{"compound": "CdAl2Te4", "space_group": "P-42m", "system": "on the lattice of ZnAl2Te4", "method": "r²SCAN", "elastic stiffness coefficient c33 [GPa]": 56.76, "elastic stiffness coefficient c44 [GPa]": 23.49, "Poisson's ratio νH in the Hill approximation": 0.314, "aggregate compressional wave velocity VP [km/s]": 3.681, "S-wave velocity of the polycrystalline material [km/s]": 1.915, "Debye temperature (elastic) [K]": 203.6}
{"compound": "CsHgInCl6", "space_group": "P312", "method": "HSE", "compression modulus [GPa]": 19}
{"compound": "ScAgZn2", "space_group": "Fm-3m", "method": "GGA-PBEsol", "mean density of states in a window of roughly ±0.2 eV centred on EF [states/eV per atom]": 0.366, "average electron speed at the Fermi level [10⁵ m/s]": 5.934, "Voigt–Reuss–Hill shear modulus [GPa]": 41.37, "isotropic Young's modulus in the Voigt–Reuss–Hill (VRH) scheme [GPa]": 108.9, "elastic stiffness coefficient c11 [GPa]": 122.5, "elastic stiffness coefficient c12 [GPa]": 87.16}
{"compound": "BaMgAsH", "space_group": "P4/nmm", "method": "PBEsol+D3", "E_form [eV/atom]": -0.95}
{"compound": "lonsdaleite (carbon)", "space_group": "P63/mmc", "measured": "C (diamond, Fd-3m): highest zone-centre phonon = 1332 cm⁻¹ (single crystal, T2g, Raman)", "method": "GFN1-xTB (tight binding)", "remark": "without LO-TO splitting", "highest-frequency Γ mode without LO–TO splitting [cm^-1]": 1330}
{"compound": "Y3PdIn5", "space_group": "P-62m", "method": "PBEsol+DMFT", "maximum long-time d-shell magnetic moment in the paramagnetic phase [μ_B]": 0.010, "max. instantaneous d moment [μ_B]": 0.737, "mass enhancement m*/m": 1.001}
{"compound": "AuTaF6", "space_group": "P42/mcm", "method": "GGA-PBEsol", "remark": "without LO-TO splitting", "highest-frequency Γ mode without LO–TO splitting [cm^-1]": 673}
{"compound": "stannic sulfide", "space_group": "P21/c", "measured": "SnS2 (CdI2 type, P-3m1): smallest direct gap = 2.88 eV (single crystal, forbidden direct transitions, optical absorption)", "method": "rev-vdW-DF2", "calculated minimum direct energy gap [eV]": 1.425}
{"compound": "Sn2Ge2Si3", "space_group": "R3m", "system": "-0.8% biaxial strain in the (0001) plane", "method": "BEEF-vdW", "V/N [A^3/atom]": 25.5}
{"compound": "Sn3Se4Te2", "space_group": "P3m1", "system": "on the lattice of Mo3Se4Te2", "method": "HSE06+D3(BJ)", "calculated bandgap energy [eV]": 0.00}
{"compound": "Ti4CoCu8Al3", "space_group": "P4/mmm", "system": "+1.6% biaxial strain in the (001) plane, other dimensions held", "method": "HISS", "remark": "doubtful: the cells may be in different spin or electronic states, so their differences needn't come from the stated change", "net magnetic moment μ [μB per atom]": 0.43}
{"compound": "Ga2B4N5Sb", "space_group": "P3m1", "method": "HISS", "calculated bandgap energy [eV]": 0.00}
{"compound": "Pb3SnS4", "space_group": "C2/c", "method": "r²SCAN", "E_rel (reference: C2/m ordering, 42% unlike pairs) [meV atom⁻¹]": -0.027}
{"compound": "TaRh2B4", "space_group": "Immm", "method": "GGA-PBEsol", "remark": "without LO-TO splitting", "highest-frequency Γ mode without LO–TO splitting [cm^-1]": 757}
{"compound": "PbNbS3", "space_group": "Pm-3m", "method": "r²SCAN", "E_form [eV/atom]": -0.74}
{"compound": "Hf4Ge3Sn", "space_group": "Cmm2", "method": "r²SCAN", "V/N [A^3/atom]": 19.7}
{"compound": "BaPbBr", "space_group": "R-3m", "method": "vdW-DF3-opt1", "remark": "without LO-TO splitting", "highest-frequency Γ mode without LO–TO splitting [cm^-1]": 125}
{"compound": "FeNiAs", "space_group": "P-62m", "method": "TPSS", "remark": "not the ground state", "net magnetic moment μ [μB per atom]": 0.68}
{"compound": "WV2S2Se4", "space_group": "P3m1", "system": "spins ferromagnetic", "method": "HSE06+D3(BJ)", "largest single-site spin moment (m_max) [μ_B]": 1.253}
{"compound": "CH4N2Se", "space_group": "Pnma", "method": "DD-RSH-CAM", "calculated minimum direct energy gap [eV]": 6.007}
{"compound": "LiCl", "space_group": "P63mc", "measured": "LiCl (Fm-3m): highest zone-centre phonon = 201 cm⁻¹ (film, far-infrared transmission)", "method": "GGA-PBEsol", "remark": "without LO-TO splitting", "highest-frequency Γ mode without LO–TO splitting [cm^-1]": 373}
{"compound": "SrCaN4", "space_group": "C2", "method": "PET-OMAD-S (machine-learned potential)", "Voigt–Reuss–Hill shear modulus [GPa]": 29.77, "isotropic Young's modulus in the Voigt–Reuss–Hill (VRH) scheme [GPa]": 77.80, "Poisson's ratio νH in the Hill approximation": 0.307, "aggregate compressional wave velocity VP [km/s]": 5.358, "S-wave velocity of the polycrystalline material [km/s]": 2.829, "Debye temperature (elastic) [K]": 393.8}
{"compound": "LuFeSi", "space_group": "Pnma", "method": "mBEEF", "remark": "doubtful: a missing or small moment may come from starting with too little spin, or none", "E_form [eV/atom]": -0.45}
{"compound": "Ru2CoAgAl6", "space_group": "Amm2", "system": "at 10 GPa", "method": "r²SCAN", "mean density of states in a window of roughly ±0.2 eV centred on EF [states/eV per atom]": 0.342}